| compound | symmetry | system | method | remark | result | measured |
|---|---|---|---|---|---|---|
| wolframite-type NiMoO4 | - | - | HSE06 | not the ground state | computed maximum bandgap in the neighbourhood of the Fermi energy 2.813 eV; computed highest occupied to lowest unoccupied eigenvalue gap 2.813 eV; maximum local spin moment 1.732 μ_B | band gap 1.7 eV (polycrystal, 295 K, optical reflectance edge); NiMoO4 (C2/m): ordered moment 1.62 μB (for Ni, 1.5 K, neutron powder diffraction) |
| ordered Ge1.5Si1.5N4 | P3, trigonal | neutral nitrogen vacancy defect (site 6 of 8), 28 atoms per supercell, pure elements as reference | LAK | doubtful: it includes the strain energy of another functional's geometry | energy of formation 6.5 eV | - |
| HfCoSi | I4/mmm | (100) surface, 3.7 Å film | mBEEF | - | computed band-gap energy 0.0 eV | - |
| Hg2Zn2S3Se | Cm | Br substituting for Se, 1 in 4 | HSE06 | - | computed maximum bandgap in the neighbourhood of the Fermi energy 1.168 eV; computed highest occupied to lowest unoccupied eigenvalue gap 0.000 eV | - |
| InGa3N2Sb2 | R3m, rhombohedral | - | optPBE-vdW | - | electronic density of states near the Fermi level (within about 0.4 eV) 0.202 states/eV per atom | - |
| ScYAsSb | R3m, rhombohedral | - | HSE06 | - | atomic volume 25 Å3/atom | - |
| BiTeSe4 | P2/m | sheet, 4 layers | r²SCAN | - | electronic density of states near the Fermi level (within about 0.2 eV) 0.520 states/eV per atom | - |
| Ti3Sn | Pm-3m, cubic | cerium incorporated on the titanium sublattice, 1/24 substitution | r²SCAN | - | electronic density of states near the Fermi level (within about 0.4 eV) 1.329 states/eV per atom | - |
| RbVOBr4 | C2, monoclinic | - | r²SCAN+D3(BJ) | - | computed maximum bandgap in the neighbourhood of the Fermi energy 1.127 eV; computed highest occupied to lowest unoccupied eigenvalue gap 1.001 eV | - |
| MnFe2Ni3 | C2/m, monoclinic | - | SOGGA | - | electronic density of states near the Fermi level (within about 0.2 eV) 1.160 states/eV per atom; spin polarization ratio near the Fermi energy -55.25 %; maximum local spin moment 3.119 μ_B | - |
| Ca3InGa | Cmcm, orthorhombic | (001) slab, d_slab = 5.3 Å | HSE06 | doubtful: it includes the strain energy of another functional's geometry | E_surf 0.6 J/m2 | - |
| Hf2MnAu9 | P4/mmm | - | LDA | - | electronic density of states near the Fermi level (within about 0.4 eV) 0.860 states/eV per atom; spin polarization ratio near the Fermi energy -18.04 %; maximum local spin moment 4.143 μ_B | - |
| NiCu2Al | I-4m2, tetragonal | neutral copper vacancy defect (site 1 of 2), 32 atoms per supercell, pure elements as reference | SevenNet-0 (machine-learned potential) | - | energy of formation 0.6 eV | - |
| Zr3Fe2Rh | - | (110) thin film, ~9 Å slab cut parallel to {110} of the cubic parent structure, with Ru occupying the outermost Fe sites | r²SCAN | - | WF 4.2 eV | - |
| Ta3NbC2N2 | P-6m2, hexagonal | (11-20) slab, d_slab = 4.5 Å | PBEsol+DMFT | - | largest paramagnetic-state d-shell local moment at long times 0.181 μ_B; largest instantaneous d-electron local moment 1.693 μ_B; mass enhancement factor 1.037 | - |
| YCu4Zn2 | I4/mmm, tetragonal | (100) slab, d_slab = 9.5 Å | r²SCAN+SOC | doubtful | electronic density of states near the Fermi level (within about 0.2 eV) 0.379 states/eV per atom | - |
| ZnCdAs2O7 | P1 | - | PBEsol | - | atomic volume 13 Å3/atom | - |
| Cr2Hf2C3 | C2/m, monoclinic | (001) slab, d_slab = 4.8 Å | HSE03 | - | electronic density of states near the Fermi level (within about 0.2 eV) 0.436 states/eV per atom; spin polarization ratio near the Fermi energy -1.56 %; maximum local spin moment 2.057 μ_B | - |
| CsRb2Ag3Sb2 | R-3m, rhombohedral | - | HSE06 | - | formation energy from the elements -0.4 eV/atom | - |
| FrGaSSe | P-1, triclinic | (100) slab, d_slab = 11.1 Å | HSE06 | - | CBM depth below vacuum 2.4 eV | - |
| famatinite-type Cu3SbSe4 | - | niobium incorporated on the antimony sublattice, 1/4 substitution | MACE-MPA-0 (machine-learned potential) | - | substitution energy -1.4 eV | - |
| Hf2IrPd | Cmcm | (010) surface, 9.6 Å film | optB88-vdW | - | electronic density of states near the Fermi level (within about 0.2 eV) 0.936 states/eV per atom | - |
| Mg3RuRh2Sn3 | P-62m, hexagonal | - | PBEsol | doubtful | electronic density of states near the Fermi level (within about 0.2 eV) 0.430 states/eV per atom | - |
| PrMnSi | P4/nmm | (100) surface, 3.9 Å film | v2-sregTM | - | WF 3.0 eV | - |
| Mg4Cu2Zn | R-3m, rhombohedral | (0001) slab, d_slab = 7.0 Å | r²SCAN+D3(BJ)-ATM | - | WF 3.4 eV | - |
| VBr2 | P-3m1 | neutral Br vacancy, 27-atom cell | r²SCAN+D3(BJ) | not the ground state | M_tot per cell 28 μ_B; maximum local spin moment 2.830 μ_B | - |
| half-Heusler HfRhAs | F-43m, cubic | neutral rhodium vacancy defect, 24 atoms per supercell, pure elements as reference | r²SCAN+rVV10 | doubtful: it includes the strain energy of another functional's geometry | energy of formation 2.7 eV | - |
| Ti3MoZn2 | Cmmm | - | PBEsol | - | Debye temperature from elastic constants 351.5 K | - |
| BaY2Ag3 | P4/mmm, tetragonal | - | PET-OMat-S (machine-learned potential) | without LO-TO splitting | highest optical phonon frequency at Γ 133 cm⁻¹ | - |
| Mn3Rh2Se8 | C2/m | Mo substituting for Mn (site 1 of 2), 1 in 6 | HSE06 | not the ground state | M_tot per cell 21 μ_B; maximum local spin moment 4.566 μ_B | - |
| PdNiAuIn2 | P3m1, trigonal | (11-20) slab, d_slab = 6.6 Å | PBEsol | - | computed band-gap energy 0.0 eV | - |
| RuCu3S4 | I-42m, tetragonal | - | PBEsol | - | electronic density of states near the Fermi level (within about 0.4 eV) 0.473 states/eV per atom | - |